First-principles data

Formula, Symmetry, Case, lab value, Method, Result
ScTiRu2(1 1 1) surface, No. 225, -, -, r2SCAN, specific surface energy 2.57 J m⁻²
MgCdTeS, R3m, -, -, Boltzmann equation in r2SCAN+rVV10, "off-diagonal share of the lattice thermal conductivity at 300 K from r2SCAN Boltzmann transport 1.14 %; r2SCAN Boltzmann-transport lattice thermal conductivity anisotropy (highest/lowest direction) at 300 K 1.50; minimum over directions of the lattice thermal conductivity κl at 300 K from r2SCAN Boltzmann transport 5.22 W/mK; ⟨Γ/ω⟩ (phonon BTE, r2SCAN, 300 K) 1.35 %; isotropic average of the lattice thermal conductivity tensor at 300 K (Boltzmann transport, r2SCAN meta-GGA) 6.97 W/mK"
Cu2HgSnTe4, No. 121, -, -, r2SCAN, atomic volume 30.2 Å^3/atom
CoAl6, No. 63, -, -, OFR2, D_calc 3.58 g/cm3; density of states at the Fermi level 0.46 per eV per atom
NaAgO, I4/mmm, -, -, r2SCAN+rVV10, net magnetic moment μ 0.00 μ_B/atom
Zr2Ni6Cu(1 3 -1) surface, No. 12, ISPIN = 1, -, r2SCAN, specific surface energy 2.35 J m⁻²
FeBi2(1 1 0) surface, No. 140, -, -, r2SCAN, work function Φ 4.18 eV
K2PtO2, No. 71, -, -, r2SCAN, "lattice thermal conductivity along the most conductive direction at 300 K (BTE, r2SCAN) 31.68 W/mK"
LiBC, No. 194, -, -, "PBEsol, on the structure from HSE06", ε∞ (PBEsol) 11.89
Y2MgZn3, No. 164, spin-orbit: if heavy, -, r2SCAN, "ρph(300 K) along the best-conducting direction (r2SCAN, SOC-corrected where applicable) 33.23 uOhm cm; ρ_max/ρ_min over directions (r2SCAN, SOC-corrected where applicable) 1.03; r2SCAN Ziman electron-phonon resistivity at 77 K, SOC-corrected where applicable 6.53 uOhm cm; temperature coefficient of the phonon-limited resistivity at 300 K (r2SCAN, with any spin-orbit correction) 0.350 % per K; electron transport relaxation time τtr at 300 K (Drude model, r2SCAN, incl. any SOC correction) 6.7 fs; unscreened free-carrier plasma energy (r2SCAN meta-GGA, any SOC correction included) 4.65 eV"
CaCuAl4(1 1 2) surface, No. 63, -, -, r2SCAN+rVV10, specific surface energy 1.19 J m⁻²
CuMg2InSe4, Cm, temperature: 300, -, Boltzmann equation in the hybrid HSE06, "HSE06-BTE ⟨κl⟩ at 300 K 2.95 W/mK; lowest principal lattice thermal conductivity (LTC) at 300 K from an HSE06 phonon BTE calculation 2.37 W/mK; κph anisotropy ratio (max/min, 300 K, HSE06-BTE) 1.47; average phonon linewidth as a percentage of frequency at 300 K from a BTE calculation at the HSE06 level 3.20 %; κC/(κP + κC) at 300 K (phonon BTE, HSE06) 4.00 %"
Mg3HgTe4, I-42m, "temperature: 900, bands: hse06, carriers: holes, doping: 19", -, strained cells' stresses (r2SCAN+rVV10), longitudinal elastic constant cl (input to AMSET) 57 GPa
LiNbO3-type FeInO3, R3c, -, -, r2SCAN, net magnetic moment μ 0.00 μ_B/atom
Ca3UO6, No. 14, -, Ca3UO6 (P21): volume = 14.16 Å³/atom (diffraction), HSE06, atomic volume 14.1 Å^3/atom
BaPb(BO3)2(01-12) surface, No. 148, -, -, r2SCAN, specific surface energy 0.66 J m⁻²
ScCoAl, No. 63, -, -, r2SCAN, D_calc 4.66 g/cm3; atomisation energy per atom 4.57 eV atom⁻¹; density of states at the Fermi level 0.635 per eV per atom
BaGe2O5, No. 64, -, -, r2SCAN+rVV10, ΔEf -2.32 eV atom⁻¹
YAgSb2, No. 129, -, -, r2SCAN, net magnetic moment μ 0.00 μ_B/atom
Sc2IrCd, No. 123, -, -, r2SCAN, ΔEf -0.74 eV atom⁻¹
YPo3, Cmcm, -, -, rev-vdW-DF2, ΔEf -0.75 eV atom⁻¹
Ca2LaZn, No. 63, -, -, r2SCAN+rVV10, ΔEf -0.09 eV atom⁻¹
melilite-type Ba2ZnGe2O7, -, -, -, r2SCAN+U, shear modulus 36 GPa; tensile modulus 94 GPa
MgZn2S3, No. 9, temperature: 300, -, r2SCAN, "κph ∥ c (300 K, BTE, r2SCAN) 15.16 W/mK; κL(isotopically pure)/κL(natural) − 1 (r2SCAN, 300 K) 2.71 %"